Relaxed structures from a DFT study of Ba on Pb's site in PbSe (Fm-3m)

They can include metastable forms and reference structures, such as a clean host or a free molecule. Learned potentials proposed many of the starting structures, and made any amorphous part.

A periodic cell (BaPb26Se27), relaxed in r2SCAN+rVV10:
54
Lattice="9.2109 0 -9.2109 0 9.2109 -9.2109 9.2109 9.2109 0" pbc="T T T"
Se 12.276 12.285 -15.359
Se 9.19 9.208 -15.252
Pb 15.338 12.28 -15.347
Se 15.344 15.343 -15.343
Pb 9.211 3.091 -12.297
Se 9.219 6.125 -12.275
Se 6.136 9.213 -12.285
Pb 9.202 9.21 -12.254
Se 12.312 9.211 -12.313
Se 9.218 12.303 -12.277
Pb 12.281 12.281 -12.292
Se 15.357 12.288 -12.278
Se 12.288 15.344 -12.289
Pb 15.346 15.348 -12.282
Pb 6.128 3.092 -9.209
Se 9.212 3.174 -9.21
Se 6.143 6.124 -9.205
Pb 9.205 6.149 -9.218
Se 12.278 6.121 -9.218
Se 3.169 9.208 -9.235
Pb 6.168 9.212 -9.218
Se 9.21 9.212 -9.21
Pb 12.251 9.212 -9.206
Se 15.246 9.216 -9.193
Se 6.141 12.304 -9.206
Pb 9.207 12.273 -9.214
Se 12.275 12.298 -9.219
Se 9.213 15.249 -9.209
Pb 6.127 15.335 -9.209
Pb 12.29 15.329 -9.222
Pb 9.215 9.211 -6.172
Se 6.134 3.081 -6.132
Pb 9.201 3.09 -6.132
Se 3.068 6.136 -6.146
Pb 6.128 6.143 -6.135
Se 9.206 6.121 -6.142
Pb 12.272 6.134 -6.147
Pb 3.088 9.21 -6.124
Se 6.111 9.212 -6.112
Se 12.284 9.21 -6.138
Pb 15.336 9.211 -6.128
Se 9.205 12.299 -6.143
Pb 12.275 12.284 -6.146
Pb 9.202 15.329 -6.133
Se 9.233 9.216 -3.171
Se 3.076 3.08 -3.078
Pb 6.137 3.076 -3.071
Pb 3.071 6.141 -3.081
Se 6.148 6.139 -3.064
Pb 9.211 6.122 -3.088
Pb 6.12 9.213 -3.093
Pb 12.293 9.211 -3.089
Ba 0.002 0 -0.002
Pb 3.081 3.091 -0.01

A periodic cell (BaPb26Se27, charge +2), relaxed in r2SCAN+rVV10 with forces of up to 0.13 eV/Å left:
54
Lattice="9.2109 0 -9.2109 0 9.2109 -9.2109 9.2109 9.2109 0" pbc="T T T"
Se 8.535 9.214 -16.002
Pb 12.247 9.213 -15.298
Se 12.218 12.27 -15.334
Pb 15.265 12.359 -15.263
Se 15.264 15.356 -15.267
Se 9.182 6.154 -12.334
Pb 3.116 9.211 -12.325
Pb 9.273 9.214 -12.349
Se 12.284 9.212 -12.285
Pb 15.292 9.211 -12.254
Se 9.186 12.279 -12.332
Pb 12.266 12.319 -12.269
Se 12.254 15.389 -12.255
Pb 6.12 6.087 -12.197
Pb 6.123 12.331 -12.197
Se 15.338 12.266 -12.21
Se 6.137 9.209 -12.029
Se 9.511 9.209 -9.518
Se 9.26 3.164 -9.262
Pb 9.28 6.087 -9.295
Pb 12.345 9.208 -9.274
Pb 9.285 12.332 -9.289
Se 9.26 15.26 -9.26
Pb 3.174 6.07 -9.186
Se 12.33 6.141 -9.183
Pb 3.173 12.345 -9.183
Se 12.335 12.272 -9.18
Pb 6.23 3.135 -9.128
Se 6.205 6.107 -9.128
Se 3.497 9.205 -9.096
Pb 6.314 9.209 -9.098
Se 6.202 12.317 -9.126
Pb 6.218 15.285 -9.135
Se 16 9.209 -8.543
Pb 9.085 9.212 -6.326
Pb 9.127 3.14 -6.228
Se 9.127 6.107 -6.206
Se 9.129 12.315 -6.207
Pb 9.12 15.286 -6.234
Se 6.055 3.068 -6.055
Pb 6.047 6.062 -6.06
Pb 12.189 6.088 -6.126
Se 3.001 6.158 -6.125
Se 12.021 9.214 -6.131
Pb 12.19 12.337 -6.123
Se 5.902 9.211 -5.906
Pb 14.967 9.212 -5.764
Se 9.1 9.219 -3.508
Pb 9.182 6.075 -3.189
Pb 9.182 12.356 -3.185
Pb 3.053 6.104 -3.058
Se 3.046 3.035 -3.04
Se 6.126 6.153 -3.006
Ba 0.506 0.003 -0.502

A periodic cell (BaPb63Se64), relaxed in r2SCAN+rVV10:
128
Lattice="-12.2813 0 12.2813 0 12.2813 12.2813 -12.2813 12.2813 0" pbc="T T T"
Ba -0.001 0 0.001
Pb -3.089 3.09 0.001
Pb -6.141 6.141 -0.001
Pb -3.09 0 3.089
Se -3.072 3.073 3.072
Pb -0.002 3.09 3.087
Se -6.14 6.139 3.069
Se -9.21 9.211 3.069
Pb -9.193 12.28 3.087
Se -12.285 12.282 3.167
Pb -6.141 0 6.139
Se -6.14 3.071 6.139
Pb -3.07 3.071 6.143
Pb -12.281 6.141 6.139
Se -9.211 6.14 6.138
Pb -6.141 6.142 6.139
Se -3.07 6.139 6.14
Pb 0 6.14 6.139
Pb -15.351 9.211 6.142
Se -12.281 9.203 6.144
Pb -9.211 9.21 6.141
Se -6.141 9.211 6.139
Se -15.358 12.281 6.148
Se -9.203 12.281 6.14
Pb -6.141 12.281 6.139
Se -12.281 15.359 6.144
Pb -9.211 15.352 6.141
Pb -12.282 12.281 6.167
Pb -9.188 0 9.187
Pb -12.279 3.092 9.189
Se -9.208 3.073 9.207
Pb -6.137 3.071 9.21
Pb -15.351 6.144 9.209
Se -12.28 6.147 9.206
Pb -9.21 6.144 9.208
Se -6.14 6.14 9.21
Pb -3.07 6.137 9.21
Pb -18.418 9.211 9.21
Se -15.351 9.213 9.21
Pb -12.28 9.215 9.213
Se -9.21 9.21 9.208
Pb -6.144 9.211 9.209
Se -3.069 9.211 9.21
Se -18.411 12.282 9.202
Pb -15.347 12.282 9.213
Se -12.28 12.281 9.229
Pb -9.214 12.281 9.212
Se -6.142 12.281 9.201
Pb -3.09 12.282 9.191
Se -15.351 15.35 9.21
Pb -12.28 15.347 9.214
Se -9.21 15.352 9.208
Pb -6.143 15.352 9.21
Se -12.28 18.416 9.206
Pb -9.21 18.418 9.208
Pb -9.191 3.091 12.277
Se -12.281 3.171 12.28
Se -15.354 6.147 12.28
Se -9.208 6.147 12.278
Pb -6.141 6.141 12.28
Pb -12.281 6.169 12.279
Se -18.415 9.203 12.28
Pb -15.346 9.216 12.281
Se -12.281 9.225 12.279
Pb -9.216 9.215 12.277
Se -6.146 9.203 12.28
Pb -3.09 9.191 12.282
Se -21.393 12.281 12.275
Pb -18.392 12.281 12.278
Se -15.331 12.281 12.279
Pb -12.282 12.281 12.28
Se -9.231 12.281 12.279
Pb -6.167 12.281 12.281
Se -3.167 12.281 12.284
Pb -15.345 15.347 12.281
Se -12.28 15.337 12.279
Pb -9.216 15.347 12.277
Se -18.415 15.359 12.28
Se -6.146 15.36 12.28
Se -15.354 18.416 12.281
Pb -12.281 18.393 12.279
Se -9.208 18.415 12.278
Se -12.281 21.391 12.279
Pb -9.191 21.47 12.277
Pb -9.211 6.144 15.349
Pb -18.419 9.21 15.349
Pb -12.283 9.215 15.343
Se -9.211 9.212 15.349
Pb -6.144 9.21 15.349
Pb -15.346 12.281 15.345
Se -12.28 12.281 15.329
Pb -9.214 12.281 15.346
Pb -12.283 15.346 15.343
Se -9.211 15.35 15.349
Pb -18.419 15.353 15.35
Pb -6.143 15.351 15.349
Pb -9.211 18.419 15.349
Pb -15.352 6.144 15.351
Se -12.282 6.146 15.352
Se -15.352 9.211 15.35
Se -18.42 12.281 15.357
Se -6.15 12.281 15.357
Se -21.492 15.351 15.35
Se -15.352 15.352 15.351
Se -18.422 18.423 15.35
Pb -15.352 18.418 15.351
Se -12.282 18.415 15.352
Se -15.354 21.49 15.353
Pb -12.283 21.472 15.369
Pb -15.352 9.21 18.417
Se -12.281 9.203 18.414
Pb -9.211 9.21 18.416
Se -15.359 12.281 18.419
Pb -12.279 12.281 18.389
Se -9.204 12.281 18.41
Se -18.422 15.351 18.421
Pb -15.351 15.353 18.417
Se -12.281 15.359 18.414
Pb -9.211 15.352 18.416
Se -21.492 18.423 18.42
Pb -18.422 18.421 18.421
Se -15.351 18.423 18.421
Se -18.422 21.491 18.421
Se -12.277 12.281 21.391
Pb -12.279 9.189 21.47
Se -15.351 15.352 21.491
Se -18.421 18.423 21.491
Se -21.49 21.49 21.488

A periodic cell (BaPb26Se27), relaxed in HSE06:
54
Lattice="9.2109 0 -9.2109 0 9.2109 -9.2109 9.2109 9.2109 0" pbc="T T T"
Se 12.276 12.285 -15.359
Se 9.19 9.208 -15.252
Pb 15.338 12.28 -15.347
Se 15.344 15.343 -15.343
Pb 9.211 3.091 -12.297
Se 9.219 6.125 -12.275
Se 6.136 9.213 -12.285
Pb 9.202 9.21 -12.254
Se 12.312 9.211 -12.313
Se 9.218 12.303 -12.277
Pb 12.281 12.281 -12.292
Se 15.357 12.288 -12.278
Se 12.288 15.344 -12.289
Pb 15.346 15.348 -12.282
Pb 6.128 3.092 -9.209
Se 9.212 3.174 -9.21
Se 6.143 6.124 -9.205
Pb 9.205 6.149 -9.218
Se 12.278 6.121 -9.218
Se 3.169 9.208 -9.235
Pb 6.168 9.212 -9.218
Se 9.21 9.212 -9.21
Pb 12.251 9.212 -9.206
Se 15.246 9.216 -9.193
Se 6.141 12.304 -9.206
Pb 9.207 12.273 -9.214
Se 12.275 12.298 -9.219
Se 9.213 15.249 -9.209
Pb 6.127 15.335 -9.209
Pb 12.29 15.329 -9.222
Pb 9.215 9.211 -6.172
Se 6.134 3.081 -6.132
Pb 9.201 3.09 -6.132
Se 3.068 6.136 -6.146
Pb 6.128 6.143 -6.135
Se 9.206 6.121 -6.142
Pb 12.272 6.134 -6.147
Pb 3.088 9.21 -6.124
Se 6.111 9.212 -6.112
Se 12.284 9.21 -6.138
Pb 15.336 9.211 -6.128
Se 9.205 12.299 -6.143
Pb 12.275 12.284 -6.146
Pb 9.202 15.329 -6.133
Se 9.233 9.216 -3.171
Se 3.076 3.08 -3.078
Pb 6.137 3.076 -3.071
Pb 3.071 6.141 -3.081
Se 6.148 6.139 -3.064
Pb 9.211 6.122 -3.088
Pb 6.12 9.213 -3.093
Pb 12.293 9.211 -3.089
Ba 0.002 0 -0.002
Pb 3.081 3.091 -0.01

A periodic cell (BaPb26Se27, charge +2), relaxed in HSE06 with forces of up to 0.26 eV/Å left:
54
Lattice="9.2109 0 -9.2109 0 9.2109 -9.2109 9.2109 9.2109 0" pbc="T T T"
Pb 12.385 12.363 -18.393
Se 8.535 9.213 -16.041
Pb 12.293 9.211 -15.305
Se 12.215 12.278 -15.328
Pb 15.26 12.363 -15.261
Se 15.264 15.348 -15.263
Pb 18.389 12.368 -12.396
Se 9.188 6.148 -12.331
Pb 9.287 9.212 -12.312
Se 12.271 9.212 -12.272
Pb 15.302 9.212 -12.298
Se 9.19 12.282 -12.33
Pb 12.265 12.326 -12.27
Se 12.251 15.385 -12.252
Pb 6.123 6.086 -12.206
Pb 6.126 12.334 -12.206
Se 15.33 12.274 -12.208
Se 6.096 9.209 -12.035
Se 9.49 9.21 -9.494
Se 9.255 3.163 -9.256
Pb 9.286 6.079 -9.301
Pb 12.307 9.21 -9.287
Pb 9.29 12.342 -9.295
Se 9.257 15.26 -9.253
Pb 3.173 6.053 -9.184
Se 12.33 6.141 -9.188
Se 12.332 12.276 -9.187
Pb 6.237 3.144 -9.123
Se 6.2 6.102 -9.13
Se 3.48 9.205 -9.091
Pb 6.294 9.211 -9.116
Se 6.196 12.324 -9.13
Pb 6.226 15.276 -9.128
Se 16.039 9.21 -8.545
Pb 9.107 9.212 -6.299
Pb 9.12 3.147 -6.235
Se 9.131 6.1 -6.198
Se 9.132 12.321 -6.201
Pb 9.115 15.278 -6.245
Se 6.053 3.075 -6.053
Se 2.999 6.149 -6.117
Pb 6.043 6.059 -6.055
Pb 12.198 6.088 -6.132
Se 12.027 9.214 -6.095
Pb 12.199 12.337 -6.129
Se 5.924 9.211 -5.929
Pb 14.987 9.211 -5.786
Se 9.09 9.219 -3.484
Pb 9.177 6.061 -3.187
Pb 3.136 0 -3.138
Pb 3.054 6.097 -3.059
Se 3.042 3.038 -3.039
Se 6.119 6.146 -3.002
Ba 9.686 9.211 -0.479

A periodic cell (BaPb26Se27), relaxed in DD-RSH-CAM:
54
Lattice="9.2109 0 -9.2109 0 9.2109 -9.2109 9.2109 9.2109 0" pbc="T T T"
Se 12.276 12.285 -15.359
Se 9.19 9.208 -15.252
Pb 15.338 12.28 -15.347
Se 15.344 15.343 -15.343
Pb 9.211 3.091 -12.297
Se 9.219 6.125 -12.275
Se 6.136 9.213 -12.285
Pb 9.202 9.21 -12.254
Se 12.312 9.211 -12.313
Se 9.218 12.303 -12.277
Pb 12.281 12.281 -12.292
Se 15.357 12.288 -12.278
Se 12.288 15.344 -12.289
Pb 15.346 15.348 -12.282
Pb 6.128 3.092 -9.209
Se 9.212 3.174 -9.21
Se 6.143 6.124 -9.205
Pb 9.205 6.149 -9.218
Se 12.278 6.121 -9.218
Se 3.169 9.208 -9.235
Pb 6.168 9.212 -9.218
Se 9.21 9.212 -9.21
Pb 12.251 9.212 -9.206
Se 15.246 9.216 -9.193
Se 6.141 12.304 -9.206
Pb 9.207 12.273 -9.214
Se 12.275 12.298 -9.219
Se 9.213 15.249 -9.209
Pb 6.127 15.335 -9.209
Pb 12.29 15.329 -9.222
Pb 9.215 9.211 -6.172
Se 6.134 3.081 -6.132
Pb 9.201 3.09 -6.132
Se 3.068 6.136 -6.146
Pb 6.128 6.143 -6.135
Se 9.206 6.121 -6.142
Pb 12.272 6.134 -6.147
Pb 3.088 9.21 -6.124
Se 6.111 9.212 -6.112
Se 12.284 9.21 -6.138
Pb 15.336 9.211 -6.128
Se 9.205 12.299 -6.143
Pb 12.275 12.284 -6.146
Pb 9.202 15.329 -6.133
Se 9.233 9.216 -3.171
Se 3.076 3.08 -3.078
Pb 6.137 3.076 -3.071
Pb 3.071 6.141 -3.081
Se 6.148 6.139 -3.064
Pb 9.211 6.122 -3.088
Pb 6.12 9.213 -3.093
Pb 12.293 9.211 -3.089
Ba 0.002 0 -0.002
Pb 3.081 3.091 -0.01

A periodic cell (BaPb26Se27, charge +2), relaxed in DD-RSH-CAM with forces of up to 0.13 eV/Å left:
54
Lattice="9.2109 0 -9.2109 0 9.2109 -9.2109 9.2109 9.2109 0" pbc="T T T"
Se 8.533 9.216 -16.031
Pb 12.268 9.212 -15.3
Se 12.211 12.279 -15.326
Pb 15.263 12.356 -15.265
Se 15.263 15.352 -15.264
Pb 18.39 12.358 -12.388
Se 9.187 6.146 -12.34
Pb 9.278 9.213 -12.335
Se 12.28 9.212 -12.28
Pb 15.296 9.211 -12.274
Se 9.19 12.285 -12.337
Pb 12.264 12.32 -12.267
Se 12.254 15.391 -12.254
Pb 6.125 6.091 -12.204
Pb 6.128 12.329 -12.203
Se 15.331 12.274 -12.205
Se 6.111 9.209 -12.022
Se 9.501 9.212 -9.505
Se 9.259 3.157 -9.259
Pb 9.281 6.085 -9.297
Pb 12.328 9.21 -9.278
Pb 9.286 12.337 -9.293
Se 9.26 15.265 -9.257
Pb 3.167 6.063 -9.182
Se 12.335 6.139 -9.189
Se 12.338 12.277 -9.185
Pb 3.169 12.351 -9.18
Pb 6.236 3.135 -9.12
Se 6.197 6.103 -9.135
Se 3.49 9.203 -9.1
Pb 6.311 9.211 -9.095
Se 6.196 12.322 -9.133
Pb 6.227 15.284 -9.127
Se 16.025 9.208 -8.538
Pb 9.084 9.21 -6.316
Pb 9.119 3.138 -6.235
Se 9.134 6.101 -6.199
Se 9.136 12.319 -6.2
Pb 9.112 15.289 -6.244
Se 6.054 3.071 -6.052
Se 2.994 6.149 -6.117
Pb 6.046 6.066 -6.059
Pb 12.197 6.094 -6.133
Se 12.012 9.215 -6.11
Pb 12.2 12.332 -6.13
Se 5.915 9.212 -5.92
Pb 14.977 9.211 -5.776
Se 9.101 9.22 -3.495
Pb 9.177 6.073 -3.18
Pb 3.125 0.001 -3.127
Pb 3.052 6.102 -3.056
Se 3.045 3.033 -3.042
Se 6.118 6.145 -3
Ba 9.718 9.211 -0.51
